Computed values

HSE06 gives RuPt2NiAl4 (space group I4/mmm) a DOS near EF (about ±0.4 eV) of 0.251 states/eV per atom.
r2SCAN predicts that L12 UPb3 (remark: not the ground state) has a DOS near EF (about ±0.4 eV) of 1.355 states/eV per atom, a spin polarization P close to the Fermi level of 58.69 % and a maximum site-projected spin moment of 2.748 μ_B. In the lab, UPb3 (Pm-3m) shows an ordered moment of 1.7 μB (polycrystal, for U, 4.2 K, powder neutron diffraction).
HISS predicts that tetragonal Ti2Ir9Ni (space group P4/mmm, no. 123) has a DOS near EF (about ±0.4 eV) of 0.555 states/eV per atom.
PBEsol predicts that substitutional W on the Mo site (W(Mo)) (site 2 of 6) in trigonal Nb2Mo6C3N5 (space group P3m1, no. 156) (5.56% W) has a DOS near EF (about ±0.4 eV) of 0.333 states/eV per atom.
r2SCAN gives a neutral Ba interstitial in Ba4Ni (space group Fdd2) (30-atom cell) a DOS near EF (about ±0.4 eV) of 1.031 states/eV per atom.
PBEsol+D3(BJ) gives InSb3SeTe5 (space group R3m) a DOS near EF (about ±0.4 eV) of 0.183 states/eV per atom.
r2SCAN predicts that orthorhombic NbW3C4 (space group Fmm2, no. 42) has a DOS near EF (about ±0.4 eV) of 0.359 states/eV per atom and a WC–NbC mixing energy (P-6m2 endmembers as reference) of 8.330 meV per atom.
r2SCAN predicts that Mo substituting for Nb in NbMnFeAl (space group F-43m) (1 in 8) (remark: doubtful) has a DOS near EF (about ±0.4 eV) of 0.545 states/eV per atom, a spin polarization P close to the Fermi level of -27.77 %, a net μ_spin per cell of 40.39 μ_B and a maximum site-projected spin moment of 3.495 μ_B.